Computed values

compound; symmetry; theory; result; observed
monoclinic Cs4HBr2F; #10; r2SCAN+rVV10 shifted to the HSE06 gap; "E_onset (direct absorption, α = 1/μm) 4.43 eV; calculated blueshift of the absorption onset from the bandgap 0.13 eV; E_onset (direct absorption, α = 10/μm) 4.99 eV; direct contribution to the absorption coefficient at 589 nm 0.00 per μm; η_max of an ideal 0.5 μm thick solar cell (direct transitions only) 0.0 %"; -
orthorhombic barium cadmium neptunium sulfide Ba2CdNpS5; #36; HSE; calculated lowest direct bandgap 2.33 eV; -
Ni3Cu2Al; P-3m1; r²SCAN; "partial DOS of Ni 3d states at E_F per eV and Ni atom 0.86; partial DOS of Cu 3d states at E_F per eV and Cu atom 0.14; partial DOS of Al 3p states at E_F per eV and Al atom 0.16"; -
monoclinic C14H10N2Se; #15; HSE; calculated band gap 3.6 eV; -
rhombohedral CaAg4Zn2Al intermetallic; #166; r²SCAN; "Im ε_inter at ħω = 0.5 eV 66; Im ε_inter at ħω = 0.75 eV 40; Im ε_inter at ħω = 1 eV 29; Im ε_inter at ħω = 1.25 eV 17; Im ε_inter at ħω = 1.5 eV 14; Im ε_inter at ħω = 2 eV 13"; -
rhombohedral silver niobium oxide AgNbO3; #148; HSE; "calculated lowest direct bandgap 3.97 eV; bandgap calculated with spin–orbit coupling (SOC) 3.85 eV"; "AgNbO3 (Pbcm): band gap 2.8 eV (polycrystal, UV-vis absorption); AgNbO3 (phase not stated): band gap 2.86 eV"
Mg2NiRuSb2; Ibam; r²SCAN; "G 41.1 GPa; tensile modulus 107 GPa; transverse contraction ratio 0.30; crystallographic density D_x 6.62 g/cc; bulk modulus (K) 89.7 GPa; Ranganathan–Ostoja-Starzewski anisotropy index 0.74"; -
cubic cobalt zinc germanide Co2ZnGe; #225; r²SCAN; "C_abs/V of a small sphere in water (400–700 nm) 19 μm²/μm³; C_abs/V of a small sphere in water (700–1350 nm) 6.5 μm²/μm³"; -